DFT results

* Y7Pt3 (P63mc, No. 186): r²SCAN mean atomic volume 26.9 Å^3/atom
* NaFeO3 (R-3, No. 148): GGA-PBEsol mean atomic volume 10.9 Å^3/atom
* Cs2ScInF6 (Fm-3m): r²SCAN mean atomic volume 20.2 Å^3/atom
* Na2Nb3SbO11 (C2/m, No. 12), no spin: r²SCAN mean atomic volume 11.7 Å^3/atom
* Cs2PbF6 (Fm-3m): r²SCAN mean atomic volume 21.9 Å^3/atom
* sodium zinc antimonide (P63/mmc, No. 194): HSEsol mean atomic volume 25.4 Å^3/atom; vs experimental value: NaZnSb (P4/nmm): volume = 24.61 Å³/atom (diffraction)
* Ir3Be5 (Cmmm): GGA-PBE mean atomic volume 10.4 Å^3/atom
* α-CsReO4 (I41/amd): r²SCAN mean atomic volume 21.5 Å^3/atom
* CsAg2H3 (P-62m, No. 189): r²SCAN mean atomic volume 21.0 Å^3/atom
* IrF9 (P-3m1): GGA-PBE mean atomic volume 22.2 Å^3/atom
* CaYIr3Al (P-6m2, No. 187): r²SCAN mean atomic volume 17.7 Å^3/atom
* LuScAl2 (Fm-3m): r²SCAN mean atomic volume 20.2 Å^3/atom
* mercury(II) bromide iodide (Pnma, No. 62): rev-vdW-DF2 mean atomic volume 35.9 Å^3/atom
* KTlO (C2/m, No. 12): rev-vdW-DF2 mean atomic volume 23.4 Å^3/atom; vs experimental value: volume = 23.41 Å³/atom (diffraction)
* Ca2Ir3Pt6B6 (P6/mmm, No. 191): r²SCAN mean atomic volume 14.4 Å^3/atom
* Cs2LuInCl6 (R-3, No. 148): r2SCAN+rVV10 mean atomic volume 33.3 Å^3/atom
* FeCr3S6 (R3): r²SCAN mean atomic volume 18.5 Å^3/atom
* Gd7FeI12 (R-3, No. 148): r2SCAN+rVV10 mean atomic volume 36.5 Å^3/atom
* HgTaS2 (R-3m, No. 166): r2SCAN+D3 mean atomic volume 21.4 Å^3/atom
* Ca5Ir9Sn2B2 (P-6m2, No. 187): r²SCAN mean atomic volume 17.2 Å^3/atom
* NaLaZn2Ge2 (P-3m1, No. 164): r²SCAN mean atomic volume 21.5 Å^3/atom
* Mn4Ni4PtZn (R-3m, No. 166): r²SCAN mean atomic volume 12.8 Å^3/atom
* Cs2Al2Sb2O7 (P-3m1, No. 164): r²SCAN mean atomic volume 19.6 Å^3/atom
* TmNiBeSi (Cmcm, No. 63): GGA-PBE mean atomic volume 14.9 Å^3/atom
* LiTa2MoH6 (C2/m, No. 12): r²SCAN mean atomic volume 8.2 Å^3/atom
* Fe2BTe4O12 (I212121): r2SCAN+U mean atomic volume 15.6 Å^3/atom
* potassium nickel trichloride (P63/mmc, No. 194): GGA-PBE mean atomic volume 24.7 Å^3/atom; vs experimental value: KNiCl3 (P63cm): volume = 23.80 Å³/atom (diffraction)
* MnFe3As2 (P4mm, No. 99): r²SCAN mean atomic volume 14.2 Å^3/atom
* Bi2Mn2Se5 (R-3m): r²SCAN mean atomic volume 28.2 Å^3/atom
* hexagonal potassium lanthanum fluoride (P-6, No. 174): r²SCAN mean atomic volume 15.5 Å^3/atom
* Sr3CdCl8 (R-3m): vdW-DF3-opt2 mean atomic volume 28.8 Å^3/atom
* LiTl4GaO4 (I-4): r²SCAN mean atomic volume 19.0 Å^3/atom